h-GaTe, substitutional phosphorus impurity at the tellurium site (PTe), 1 in 16 / HSE06+D3(BJ) (remark: doubtful: it includes the strain energy of another functional's geometry) / substitution energy: 1.06 eV
tetragonal CeNi₉Si₂ (I4₁/amd) / r2SCAN / electronic density of states near the Fermi level (within about 0.4 eV): 1.101 states/eV per atom
tetragonal Ag₂HgI₄ (101) (I4̄2m), 11.3 Å film / LDA / electron affinity (EA): 4.43 eV
cubic perovskite KO₃Ta, substitutional chromium impurity at the tantalum site (CrTa), 12.5% Cr / mBEEF / total spin moment per cell: 1 μ_B / maximum local spin moment: 1.066 μ_B
hexagonal AsRhTi (101̄0) (P6̄2m), 5.6 Å film / HSE06 (remark: doubtful: it includes the strain energy of another functional's geometry) / E_surf: 2.11 J/m^2
WCr2PtN (P4/mmm) / HSE06 / maximum local spin moment: 2.498 μ_B
O₄PtSn, neutral tin vacancy (VSn) in a sheet, 36-atom cell / MS-B86bl / total spin moment per cell: 4 μ_B / maximum local spin moment: 0.379 μ_B
PtTi₂, (100) slab, about 8 Å thick, with Rh for the outermost Pt / HSE06 / electron work function: 3.52 eV
orthorhombic AgMgSr (Pnma) / PET-MAD-S 1.6 (machine-learned potential) / Voigt–Reuss–Hill shear modulus: 15.36 GPa / Young's modulus (Voigt–Reuss–Hill average): 40.22 GPa / Poisson's ratio ν_H in the Hill approximation: 0.309 / longitudinal sound velocity v_l (polycrystalline): 3.563 km/s / isotropic aggregate V_S: 1.873 km/s / θ_D from elastic constants: 205.9 K
HfPd6Al (P4/mmm), Ni substituting for Pd (next to 4 Hf and 8 Pd), 1 in 24 / HSE06 / substitution energy: 0.87 eV
monoclinic Al₆Co₅ (C2/m) / HSE06 / electronic density of states near the Fermi level (within about 0.4 eV): 0.253 states/eV per atom
tetragonal Cl₆K₂LiSc (100) (I4/m), 6.9 Å film / r2SCAN+rVV10 / E_vac − E_VBM: 6.74 eV
tetragonal As₄GeSnZn₂ (100) (I4̄), 11.5 Å film / r2SCAN+D3(BJ) / calculated minimum direct energy gap: 0.779 eV
tetragonal Si₂Ta₃ (P4/mbm) / MS-B86bl / formation energy from the elements: -0.51 eV/atom
HgGeSb2 (I-42d) / r2SCAN / electronic density of states near the Fermi level (within about 0.2 eV): 0.035 states/eV per atom
triclinic La₂O₇Si₂ (P1), substitutional fluorine impurity at the oxygen site (FO) (site 11 of 14), 1 in 28 / AM05 (remark: doubtful: it includes the strain energy of another functional's geometry) / substitution energy: 2.33 eV
hexagonal IrSb₂Sc₆ (101̄0) (P6̄2m), 13.2 Å film / rMS-RPBEl / electron work function: 3.04 eV
orthorhombic Ba₂Lu₂O₅ (Ima2), neutral barium vacancy (VBa), 36-atom cell, from the pure elements / MACE-MPA-0+D3(BJ) (machine-learned potential) / E_f: 7.38 eV
tetragonal CdMg₂Te₅Zn₂ (I4̄m2) / HSE03 / conduction-band effective mass: 0.14 mₑ
orthorhombic CuK₂NbSe₄ (100) (Fddd), 5.7 Å film / HSE06 / E_vac − E_VBM: 4.49 eV
cubic HfMgNiZn (110) (F4̄3m), 11.1 Å film / r2SCAN / mean nearest-neighbour distance: 2.637 Å / vertical distance between the film's topmost and bottommost nuclei: 9.136 Å / shortest interatomic distance: 2.513 Å
Ga4PBiSb2 (P-42m) / PET-OMat-S (machine-learned potential) / bulk modulus K: 46 GPa
L12 FePd₃ (Pm3̄m), substitutional manganese impurity at the iron site (MnFe), 1 in 8 / HSE06 (remark: doubtful: it includes the strain energy of another functional's geometry) / substitution energy: -0.62 eV
cubic GeHf (001) (Fm3̄m), 10.7 Å film / PBEsol / calculated band gap: 0.00 eV [observed: bulk GeHf (Pnma): band gap 0 eV (metallic, no gap)]
triclinic Ga₂SSe₃Zn (P1), neutral selenium vacancy (VSe) (site 1 of 3), 35-atom cell, from the pure elements / PBEsol / E_f: 2.45 eV
Cs2UBr6 (Fm-3m) / r2SCAN / formation energy from the elements: -2.00 eV/atom
trigonal BaFeO₉Sn₂Sr₂ (P3̄m1) / r2SCAN / ρ: 6.398 g/cm^3 / mean nearest-neighbour distance: 2.137 Å / cell parameter a: 5.676 Å / lattice constant c: 6.975 Å / average distance d_avg from Sr to the 12 nearest atoms: 2.830 Å / average distance d_avg from Ba to the 12 nearest atoms: 2.866 Å
orthorhombic GaRh₆Sc₅ (001) (Immm), 13.3 Å film / PBEsol / calculated band gap: 0.00 eV
CdHg2S3 (Cmc21) / MS1 (remark: doubtful: it includes the strain energy of another functional's geometry) / formation energy from the elements: -0.29 eV/atom
2H-CuO₂Sc, substitutional manganese impurity at the scandium site (MnSc), 1 in 8 / HSE06 (remark: doubtful: it includes the strain energy of another functional's geometry) / substitution energy: 5.18 eV
trigonal Ni₂PtZn₃Zr₃ (P31m) / SOGGA / electronic density of states near the Fermi level (within about 0.4 eV): 0.732 states/eV per atom
monoclinic Ga₄SSe₂Te (P2/m) / r2SCAN+D3(BJ) (remark: doubtful) / conduction-band effective mass: 0.35 mₑ